Simulation summary

| Compound | Symmetry | Case | Theory | Remark | Highest Γ-point phonon frequency [cm-1] | measured |
|---|---|---|---|---|---|---|
| LaRuSn | No. 129 | - | DFT (PBEsol) | without LO-TO splitting | 207 | - |
| PdCo3Ni4Ge4 | No. 156 | - | MACE-MPA-0 (machine-learned potential) | without LO-TO splitting | 278 | - |
| ZrSiS | No. 129 | - | DFT (PBEsol) | without LO-TO splitting | 365 | highest zone-centre phonon 347 cm⁻¹ (tetragonal PbFCl-type, single crystal, 300 K, Raman spectroscopy) |
| C2H6N4Se2 | No. 14 | at p = 1.5 GPa | HSE06+D3 | without LO-TO splitting | 3445 | - |
| MoAl2 | I4/mmm | - | DFT-LDA | without LO-TO splitting | 325 | - |
| Ti2WAl2 | No. 12 | - | HSEsol | without LO-TO splitting | 363 | - |
| Mo2IrCu2Pt3 | No. 25 | - | DFT (PBEsol) | without LO-TO splitting | 234 | - |
| Mg2InN | No. 166 | - | BEEF-vdW | without LO-TO splitting | 463 | - |
| Hg2ZnS2Se | No. 107 | - | DFT (PBEsol) | without LO-TO splitting | 249 | - |
| Ni2PdCuIn2 | No. 187 | - | DFT (PBEsol) | without LO-TO splitting | 243 | - |
| RhNiAl | P3m1 | - | r2SCAN meta-GGA | doubtful; without LO-TO splitting | 374 | - |
| Ba2Hf13O22 | No. 64 | - | PET-OMat-S (machine-learned potential) | without LO-TO splitting | 605 | - |
| Ba2TiMoO6 | No. 225 | - | MACE-MPA-0 (machine-learned potential) | without LO-TO splitting | 687 | - |
| MnFe2Ni2Ir7 | No. 35 | - | PET-OMat-S (machine-learned potential) | without LO-TO splitting | 248 | - |
| MgNbFeAl | F-43m | - | PET-OMat-S (machine-learned potential) | without LO-TO splitting | 372 | - |
| Ag2ZnIn2S5 | No. 8 | - | PET-MAD-S 1.6 (machine-learned potential) | without LO-TO splitting | 345 | - |
| CsRbH2 | No. 123 | (110) plane strained biaxially by -1.2% | DFT (PBEsol) | without LO-TO splitting | 726 | - |
| In2O | - | isolated sheet | r2SCAN meta-GGA | doubtful; without LO-TO splitting | 184 | - |
| SiO2 | No. 14 | - | r2SCAN meta-GGA | without LO-TO splitting | 1249 | SiO2 (rutile (stishovite), P42/mnm): highest zone-centre phonon 967 cm⁻¹ (Raman scattering) |
| wurtzite MgSe | - | under uniaxial strain of -0.75% in the [1-100] direction | DFT (PBEsol) | without LO-TO splitting | 291 | - |
| Pd2Cu3 | No. 139 | - | PET-MAD-S 1.6 (machine-learned potential) | without LO-TO splitting | 218 | - |
| Cu5AgSe | P4/mmm | - | DFT (PBEsol) | without LO-TO splitting | 222 | - |
| CH4 | No. 217 | at p = 1.5 GPa | vdW-DF | without LO-TO splitting | 3062 | - |
| Mn2FeAl2B2 | No. 65 | - | SevenNet-0 (machine-learned potential) | doubtful: it relaxed to a cell whose proportions differ from the given one's by over 8%; without LO-TO splitting | 751 | - |